compound	symmetry	case	lab value	theory	remark	result
Sc2S	#186	substitutional N on the S site, 1 in 8	-	DFT (r2SCAN)	-	a-axis lattice constant 3.531 angstrom; unit-cell parameter c 11.23 angstrom; average bond length at the dopant site (6 nearest neighbors) 2.264 angstrom; per-atom volume change ΔV/V_0 -2.345 %
Sb2Se	#164	neutral Se self-interstitial, 36-atom cell, Se-rich	-	r2SCAN+D3(BJ)	-	formation energy 1.5 eV
Y6In2N	#225	substitutional Tl on the In site, 1 in 8	-	r2SCAN+SOC	doubtful	N(E) within ~0.4 eV of E_F 0.745 states/eV per atom
Cd5Hg2S6Se	#44	substitutional Mn on the Cd site (site 3 of 5), 1 in 10	-	vdW-DF-cx	-	total spin moment m_s of the cell 5 Bohr magnetons; largest local spin magnetic moment μ_spin 4.370 Bohr magnetons
alpha-copper(I) tetrabromoaluminate	-	(101) slab, 5.0 Å film	bulk CuAlBr4 (P-42c): optical gap = 4.39 eV (powder, diffuse reflectance onset)	HSE12	-	computed minimum direct band gap 5.005 eV
Ca3Mg2Al	P4/mmm	(110) surface, 8.1 Å film	-	hybrid DFT (HSE06)	-	E_vac − E_F 3.2 eV
ZrIn2Al	I4/mmm	-	-	DFT (LDA)	doubtful: it includes the strain energy of another functional's geometry	formation energy from the elements -0.3 eV per atom
ScAu2AgGa2	#164	(11-20) slab, 4.4 Å film	-	r2SCAN+SOC	-	computed band-gap energy 0.0 eV
ordered Cd0.5Hg0.5Te	#156	substitutional Sb on the Hg site, 1 in 9	-	r2SCAN+D3(BJ)-ATM	-	computed width of the largest electronic gap close to E_F 0.571 eV; computed energy gap between occupied and unoccupied states 0.000 eV
1T-platinum diselenide	#164	substitutional Sn on the Pt site, 1 in 9	-	r2SCAN+rVV10	doubtful: it includes the strain energy of another functional's geometry	substitution energy E_sub 0.0 eV
Pt2Co5Rh3Ni6	C2	-	-	SevenNet-0 (machine-learned potential)	-	mean atomic volume 12 A^3/atom
BaY2O2	#139	-	-	rev-vdW-DF2	-	N(E) within ~0.2 eV of E_F 0.636 states/eV per atom
eitelite Na2MgC2O6	-	substitutional Si on the C site, 1 in 8	-	DFT (LDA)	doubtful: it includes the strain energy of another functional's geometry	substitution energy E_sub -1.9 eV
YbNiAl	P-62m	(10-10) surface, 11.4 Å film	-	DFT (r2SCAN)	doubtful	N(E) within ~0.2 eV of E_F 1.721 states/eV per atom
VCu2	I4/mmm	(101) surface, 9.8 Å film	-	hybrid DFT (HSE06)	-	computed band-gap energy 0.0 eV
CrIrGa2	#225	(110) slab, 6.4 Å film	-	hybrid DFT (HSE06)	-	N(E) within ~0.2 eV of E_F 0.321 states/eV per atom; spin polarisation near the Fermi level -3.51 %; largest local spin magnetic moment μ_spin 3.769 Bohr magnetons